crystal & space group & system & method & remark & calculated smallest direct gap [eV] & experiment \\
\hline
In2O3 & R-3c & at 15 GPa & LDA & - & 1.562 & In2O3 (Ia-3) at ambient pressure: band gap 2.93 eV (single crystal, photoelectron spectroscopy) \\
wurtzite GaN & P63mc & - & HSE06@PBE & - & 3.199 & band gap 3.42 eV (wurtzite) \\
tetragonal PtS & - & sheared by +3.6% between the [110] and [001] axes & MS2 & - & 0.645 & PtS (tetragonal, B17, P42/mmc): band gap 0.64 eV (polycrystal, thermal gap, p-type) \\
alpha-Si3N4 & P31c, trigonal & +1.6% (11-20) biaxial strain & HSE06@PBE & - & 6.154 & unstrained Si3N4 (P31c): optical gap 5.6 eV (powder, diffuse reflectance edge) \\
GeSi2O6 & C2 & +1.5% shear strain between [010] and [100] & PBEsol & - & 4.828 & - \\
LaScBiAlO6 & R3, rhombohedral & under uniaxial strain of -3.6% in the [1-100] direction & r2SCAN & - & 3.026 & - \\
thallium lutetium telluride (TlLuTe2) & R-3m, rhombohedral & constrained to the TlSbTe2 lattice & WC & - & 1.054 & - \\
strontium lead titanium oxide (Sr2PbTiO6) & P4mm, tetragonal & - & WC & - & 1.396 & - \\
Mg4CBr4 & I4/mmm, tetragonal & under an applied pressure of 6 GPa & GW (G0W0 from PBE) & - & 1.968 & - \\
GaBN2 & R3m, rhombohedral & - & HSE03 & - & 4.499 & - \\
Sn2STe & Cm, monoclinic & - & PBE & doubtful: the gap is so narrow that the bands may be crossed or inverted & 0.141 & - \\
hexagonal GeSb4Te7 & P-3m1, trigonal & -1.2% (0001) biaxial strain & HSE06@PBE & doubtful: the step to a band edge, which was taken from another method's bands, may not hold here & 0.368 & - \\